Calculated properties

r2SCAN meta-GGA gives CaNb2C3 (C2/m) a B0 of 206 GPa.

GGA-PBEsol predicts that ScZr3C3Br2 (P2/m) has a B0 of 47 GPa.

r2SCAN meta-GGA gives BaZnO2 (I-42d) a B0 of 91 GPa.

r2SCAN meta-GGA predicts that Co5Ni3Pt7 (Cmmm) has a B0 of 220 GPa.

r2SCAN+rVV10 gives Ca2LaAl3Sn2O12 (I4_1/acd) a B0 of 151 GPa.

r2SCAN meta-GGA predicts that MoTc2Si (Fm-3m) has a B0 of 290 GPa.

r2SCAN meta-GGA predicts that Mo3CH3 (P3m1) has a B0 of 272 GPa.

r2SCAN+rVV10 gives ordered InSb0.5As0.5 (P2_12_12_1) a B0 of 46 GPa.

r2SCAN meta-GGA gives Hf3CO4 (Pnma) a B0 of 226 GPa.

r2SCAN+rVV10 predicts that CsDyZnSe3 (Cmcm) has a B0 of 30 GPa.

r2SCAN meta-GGA predicts that Sc4Pd3Si (Im-3m) has a B0 of 115 GPa.

r2SCAN+rVV10 predicts that Th2SiTe2 (R-3m) has a B0 of 32 GPa.

r2SCAN+rVV10 gives Hg2SbF6 (P-1) a B0 of 26 GPa.

r2SCAN meta-GGA predicts that Nd2Ir2O7 (R-3) has a B0 of 162 GPa.

r2SCAN meta-GGA gives CsLa3SnTe3 (R3m) a B0 of 33 GPa.

r2SCAN meta-GGA predicts that NdZnAsO (R-3m) has a B0 of 95 GPa.

r2SCAN meta-GGA gives Hf12Al4C9 (P-31m) a B0 of 171 GPa.

r2SCAN meta-GGA predicts that ordered Ba0.2Sr0.8O (R3m) has a B0 of 89 GPa.

r2SCAN+D4 predicts that Bi2Se (P-3m1) has a B0 of 34 GPa.

r2SCAN+rVV10 gives KPt4Ga3 (P4/mmm) a B0 of 103 GPa.

r2SCAN+D4 predicts that PdTe2 (P-3m1) has a B0 of 61 GPa. Experimentally, PdTe2 (P-3m1) has a bulk modulus of 102 GPa (trigonal CdI2 type, high-pressure X-ray diffraction).

r2SCAN meta-GGA predicts that GdIn3Ga8F36 (P-3) has a B0 of 37 GPa.

r2SCAN meta-GGA predicts that MnGaO3 (Ibca) has a B0 of 198 GPa.

r2SCAN+D4 gives Ta3MoS6 (P6_322) a B0 of 120 GPa.

r2SCAN meta-GGA predicts that Cs4MgIn2As4 (Pccm) has a B0 of 14 GPa.

r2SCAN+D4 predicts that LiCdSiO3(OH) (P2_1) has a B0 of 79 GPa.

r2SCAN meta-GGA gives Sm2ScAu3Sb4 (I-42d) a B0 of 86 GPa.

r2SCAN meta-GGA gives Al3SbO7 (P-1) a B0 of 214 GPa.

r2SCAN meta-GGA predicts that CaAl2Si2 (P-3m1) has a B0 of 67 GPa.

r2SCAN meta-GGA predicts that Y2Si3O3N4 (P2_1) has a B0 of 170 GPa.

r2SCAN+U predicts that Sr8Ti7O20(O2)2 (P21/c) has a B0 of 140 GPa.

r2SCAN meta-GGA predicts that HoScOs4 (P6_3mc) has a B0 of 240 GPa.